Calculated properties

With GGA-PBEsol, we obtain for CdAs2 (I4122) (+2% biaxial strain in the (001) plane, other dimensions held) (remark: doubtful: the gap is so narrow that the bands may be crossed or inverted) a computed lowest direct bandgap of 0.700 eV. Experiment gives In5P3As2 (alloy, F-43m) a band gap of 0.93 eV (film, 4 K, photoluminescence). With PBEsol+D3, we obtain for In5P3As2 (R3m) (+1.5% uniaxial strain along [0001]) (remark: doubtful: the gap is so narrow that the bands may be crossed or inverted) a computed lowest direct bandgap of 0.074 eV. Experimentally, LiF (Fm-3m) at ambient pressure has a band gap of 13.6 eV (direct). With HSE06@PBE, we obtain for LiF (Fm-3m) (at 6 GPa) a computed lowest direct bandgap of 12.15 eV. In the lab, GeO2 (rutile, P42/mnm) shows a band gap of 4.68 eV. Calculations on GeO2 (C2/m) with HSE03 yield a computed lowest direct bandgap of 3.100 eV. With revPBE, we obtain for CuInW2O8 (P2) (+2% uniaxial strain along [001]) a computed lowest direct bandgap of 0.640 eV. With HSE06@PBE, we obtain for HfGeO4 (Pmn21) a computed lowest direct bandgap of 5.765 eV. Calculations on GaAl2N2Sb (P21) with LAK yield a computed lowest direct bandgap of 1.564 eV. Calculations on Pb3SnHf2O9 (P4/mmm) with PBEsol0 yield a computed lowest direct bandgap of 4.176 eV. Calculations on InAlPAs (Pmm2) (at 0.5 GPa) with mBJ yield a computed lowest direct bandgap of 1.749 eV. Measurements on YTaO4 (C2/c) find an optical gap of 5.0 eV (single crystal, absorption edge from Tauc plots of polarized transmittance). Calculations on M'-YTaO4 with HSE06@PBE yield a computed lowest direct bandgap of 6.378 eV. With GGA-PBE, we obtain for Ba3B2N4 (P212121) a computed lowest direct bandgap of 2.714 eV. Calculations on Y8O8STe3 (P4/mmm) (at 2 GPa) with PBE0@PBE yield a computed lowest direct bandgap of 3.379 eV. With GGA-PBEsol, we obtain for KAgBr2 (P-3m1) (at 3 GPa) a computed lowest direct bandgap of 2.411 eV. Calculations on Li2CdSiO4 (C222_1) (+0.5% uniaxial strain along [001]) with HSE06@PBE yield a computed lowest direct bandgap of 4.439 eV. Calculations on WMo3S5Se3 (Cm) (+1.5% biaxial strain in the (100) plane) with r2SCAN+D3(BJ)-ATM yield a computed lowest direct bandgap of 1.471 eV. With GGA-PBEsol, we obtain for ZrC (P63mc) (-2% biaxial strain in the (0001) plane) (remark: doubtful) a computed lowest direct bandgap of 0.691 eV. Calculations on a 2D form of Sn6MgZnO8 (+2% biaxial strain in its plane) with r²SCAN yield a computed lowest direct bandgap of 3.050 eV. In the lab, unstrained Si3N4 (γ, spinel, Fd-3m) shows a band gap of 5.05 eV. Calculations on γ-Si3N4 (Fd-3m) (-0.8% biaxial strain in the (001) plane) with HSE06@PBE yield a computed lowest direct bandgap of 4.724 eV. In experiments on GaAs (F-43m), the band gap is 1.43 eV (sphalerite, at Γ). With HSE, we obtain for zinc-blende GaAs (F-43m) a computed lowest direct bandgap of 1.022 eV. With PBE0@PBE, we obtain for a 2D form of In2SeS (+1% uniaxial strain in its plane, at right angles to a shortest lattice vector) a computed lowest direct bandgap of 3.280 eV. Calculations on In2GaBAs4 (I-4) with PBE0@PBE yield a computed lowest direct bandgap of 1.690 eV. With PBE0@PBE, we obtain for HfZrGe2O8 (I-4m2) (-3% biaxial strain in the (001) plane) a computed lowest direct bandgap of 6.996 eV. With HSEsol, we obtain for a sheet of ZrSnS4 a computed lowest direct bandgap of 1.653 eV. With HSE06@PBE, we obtain for TlSe-type KInS2 a computed lowest direct bandgap of 3.192 eV.